G0W0 from r2SCAN predicts that PbPo [Fm-3m] has a Nv*K* (electrons, G_0W_0) of 16.1, a minimum eigenvalue of the G0W0 electron effective mass tensor of 0.10 m0, a G0W0 electron effective mass along the heaviest direction of 0.10 m0, an assured Fermi surface complexity factor for electrons from G0W0 of 16.1 and an assured m*_DOS,e (G₀W₀) of 0.63 m0. DFT-r2SCAN predicts that perovskite Ti3AlN has a mean imaginary relative permittivity ε″ due to interband transitions in the 800–2500 nm range of 27.3, an average 700–1350 nm optical absorption per particle volume for a small spherical nanoparticle in water of 6.2 μm² per μm³ and an average 400–700 nm optical absorption per particle volume for a small spherical nanoparticle in water of 11.7 μm² per μm³. DFT-r2SCAN predicts that a (101) slab of Sr4Zr3TiO12 [P4/mmm] (remark: perhaps lowered by a distortion) has a surface formation energy of 1.2 J m-2. DFT-r2SCAN predicts that Sc5MgIn2 [P4/mmm] has a highest magnetic moment on any atom of 0.73 μB, a magnetic polarization J of 0.00 T, a magnitude of the spin polarisation P at the Fermi energy of 0.00 % and an energy of the lowest non-ferromagnetic order relative to the ferromagnetic state of -14 meV per magnetic atom. r2SCAN+U gives TaVO4 [I4_1md] a formation energy per atom of -3.0 eV atom⁻¹. r2SCAN+U predicts that BiMn2O2(PO4) [Pnma] has a net magnetization of 0.0 μ_B/atom. r2SCAN+rVV10 predicts that Zr2Se2S [R-3m] has a ρ of 5.59 g/cm³, a signed distance to the hull of all other phases (positive above) of 63 meV/atom, a cohesive energy of the solid of 5.73 eV atom⁻¹ and a Fermi-level density of states of 0.32 per eV per atom. DFT-r2SCAN predicts that AsCl2F [Pnma] has a ρ of 2.61 g/cm³, a signed distance to the hull of all other phases (positive above) of 20 meV/atom and a cohesive energy of the solid of 2.89 eV atom⁻¹. DFT-r2SCAN predicts that Hf2TiC3 [P-3m1] has a r2SCAN plasma frequency of 3.72 eV, a line resistivity at 8 nm linewidth and 300 K (square cross-section, r2SCAN) of 45.3 μΩ-cm, an electrical resistivity due to phonon scattering at 77 K, calculated with Ziman's formula and the r2SCAN functional of 0.87 μΩ-cm, a Drude momentum relaxation time at T = 300 K calculated with r²SCAN of 25.2 fs, a temperature coefficient of the phonon-limited resistivity at 300 K in r2SCAN of 0.511 % per K and a maximum-to-minimum directional resistivity ratio from the r²SCAN functional of 1.07. DFT-r2SCAN gives a (10-11) slab of ZnAl10O16 [R3m] (remark: may be polar) a surface formation energy of 1.8 J m-2. DFT-HSE06 predicts that rucklidgeite (PbBi2Te4) [R-3m] has a calculated direct band gap of 0.81 eV. r2SCAN+rVV10 predicts that Sr5Mo2N7 [P-1] has a ρ of 4.92 g/cm³, a signed distance to the hull of all other phases (positive above) of -14 meV/atom and a cohesive energy of the solid of 5.11 eV atom⁻¹. rev-vdW-DF2 gives LiCdBO3 [P-1] a V/N of 11 Å^3/atom. As measured, it has a volume of 10.99 Å³/atom (diffraction). DFT-r2SCAN gives SrPd [Cmcm] a λ⟨ω²⟩ (r2SCAN, with any SOC correction) of 13 meV² and a logarithmic average phonon frequency ω_log of 9.3 meV. DFT-r2SCAN predicts that a (110) slab of zinc-blende CdS [F-43m] has a surface formation energy of 0.5 J m-2. r2SCAN+rVV10 predicts that a (21-30) slab of BaNiO3-type BaTiSe3 has a surface formation energy of 0.5 J m-2.